[DD-r2SCANH] MnTiF6 [Fm-3m], -1.5% biaxial strain in the (111) plane, other dimensions held: maximum spin magnetic moment on a single atom = 4.669 Bohr magnetons
[DFT-PBEsol] MoWC2 [P-6m2]: bulk modulus = 391 GPa [expt.: Mo0.5W0.5C (alloy, P-6m2): bulk modulus 399.9 GPa (in situ high-pressure XRD)]
[rMS-RPBEl] Ti-Ru-Al compound Ti4Ru3Al [Pmmm]: mean density of states in a window of roughly ±0.2 eV centred on E_F = 0.450 states/eV per atom
[PET-OMAD-S (machine-learned potential)] BiAgSiSe4 [P1]: shear modulus (VRH average) = 9.38 GPa, VRH Young's modulus = 24.83 GPa, highest zone-center phonon frequency of the computed cell = 434.9 cm⁻¹, ΔE vs. I-4 order = -3.401 meV atom⁻¹, isotropic Poisson ratio (VRH) = 0.324, aggregate compressional wave velocity V_P = 2.473 km/s
[mBJ] Na2TlNbO4 (sodium thallium niobium oxide) [I-42m], (110)-plane biaxial strain: +2%, cell clamped out of plane: conduction-band effective mass = 0.83 m₀
[DFT-PBEsol] NiAgB2Cl8 [P-3m1]: spin polarization around the Fermi energy = -99.85 %, maximum spin magnetic moment on a single atom = 0.884 Bohr magnetons
[rMS-RPBEl] In2Sc3Ga2P7 (indium scandium gallium phosphide) [I4mm] (remark: doubtful: it includes the strain energy of another functional's geometry): formation energy = -0.5 eV per atom
[DFT-PBEsol] InGaAl5Sb7 [R3m]: Θ_D (elastic) = 261.2 K
[SCAN] Ni-Ag-Al compound NiAg2Al3 [P3m1], fixed NiAg2In3 cell: calculated E_gap = 0.0 eV
[DFT (r2SCAN)] Li2SrSiTe4 [I-42m]: unit-cell parameter a = 7.486 angstrom, lattice constant c = 8.635 angstrom, mass per unit volume = 4.392 g cm⁻³, average nearest-neighbor distance ⟨d_NN⟩ = 2.714 angstrom
[DFT-PBEsol] KErO2 [R-3m], +1.6% uniaxial strain along [0001], other dimensions held: magnetic moment = 0.8 Bohr magnetons per atom
[TASK] Ba3MnO4 (barium manganese oxide) [R-3c]: maximum spin magnetic moment on a single atom = 4.168 Bohr magnetons
[PET-OMat-S (machine-learned potential)] Sc-Rh-Cu-Ga compound Sc4RhCu2Ga [R-3m]: shear modulus (VRH average) = 40.48 GPa, VRH Young's modulus = 106.2 GPa, elastic stiffness c11 = 153.9 GPa, elastic stiffness c12 = 72.94 GPa, elastic stiffness c13 = 56.06 GPa, elastic stiffness c33 = 172.0 GPa
[LAK] BaMg2As2O8 [R-3] (remark: doubtful: it includes the strain energy of another functional's geometry): formation energy = -2.4 eV per atom
[PBEsol+DMFT] Ti-Nb-Sn compound TiNb2Sn [P4_2/mmc]: max. long-lived d moment (PM state) = 0.336 Bohr magnetons, highest instantaneous on-site magnetic moment of the d electrons = 1.754 Bohr magnetons, m*/m_band = 1.213
[DFT (r2SCAN)] Ti-Nb-Mo compound Ti2NbMo5 [P4_2/mmc]: formation energy = -0.1 eV per atom
[DFT-PBEsol] Sr-Pd-Ag compound Sr2PdAg [Fm-3m]: formation energy = -0.4 eV per atom
[PET-OMAD-S (machine-learned potential)] In2Al2NPAs2 [Amm2]: ΔE vs. Pmm2 order = -8.994 meV atom⁻¹
[rVV10] FeNbF6 (iron niobium fluoride) [Fm-3m], pressurized to 3 GPa: mean density of states in a window of roughly ±0.2 eV centred on E_F = 0.620 states/eV per atom, spin polarization around the Fermi energy = -100 %, maximum spin magnetic moment on a single atom = 3.465 Bohr magnetons
[DFT (r2SCAN)] Ir-Ni compound Ir2Ni [Cmcm]: Θ_D (elastic) = 414.9 K
[PBEsol+DMFT] Pt-Ni-Cu compound Pt3Ni4Cu [I4/mmm]: calculated E_gap = 0.0 eV
[DFT (r2SCAN)] cupric oxide [P4_2/mmc], (110)-plane biaxial strain: +2.25%, cell clamped out of plane: mean density of states in a window of roughly ±0.2 eV centred on E_F = 0.551 states/eV per atom, ⟨v_F⟩ = 2.998 10⁵ m/s, strain energy per atom = 12.23 meV atom⁻¹, average in-plane normal stress (+ tensile, − compressive) = 8.248 GPa
[DFT (r2SCAN)] Zr-Co-Ni compound Zr2Co3Ni [R-3m], ε_biax = +1.5% in the (10-10) plane: volume = 14 A^3/atom
[PBEsol+U] LaCe2SnO (lanthanum cerium tin oxide) [P4/mmm]: magnetic moment = 0.3 Bohr magnetons per atom